Calculated properties

PdHgIn4 in Imma / PET-MAD-S 1.6 (machine-learned potential) / bulk modulus 60 GPa
CuMnO2 in P-1, (001) in-plane biaxial strain of -1% / r²SCAN / mean electron mass 0.99 electron masses
IrNiCu3Al5 in Cm / OFR2 / density of states within about 0.2 eV of the Fermi level 0.314 states/eV per atom
PuPt in Cmcm / LDA (VWN) / net moment 2.65 μB per atom [measured: saturation moment per atom = 0.11 μB (magnetisation)]
CrGeAl2 in I4/mmm, +3.6% shear strain between [100] and [001] / MACE-MPA-0 (machine-learned potential) / energy relative to the unstrained cell 4.073 meV/atom / shear stress 2.553 GPa
ZrSn2PtSe8 in P2/m, under an applied pressure of 2 GPa / HSE12 / calculated band gap 0.89 eV
Mn2Mo in C2/m / GGA-PBEsol / net moment 0.77 μB per atom
InGa6P3As4 in R3m / r²SCAN / energy of formation -0.45 eV per atom
HfMo2Se8 in P-3m1 / rVV10 (remark: doubtful: the gap is so narrow that the bands may be inverted) / hole mass (harmonic mean over directions) 0.458 m_e
Co3Pt2Ni in P3m1, fixed Ru3Pt2Ni cell / GGA-PBEsol / density of states within about 0.2 eV of the Fermi level 1.133 states/eV per atom / spin polarisation near the Fermi level -67.08 % / largest spin moment on one atom 1.993 μB
InGa6P4As3 in R3m / r²SCAN / mean electron mass 0.12 electron masses
Zr3NbMg2C2 in P-3m1, 0% unlike-species pairs, P3m1 ordering / r²SCAN / energy of formation -0.50 eV per atom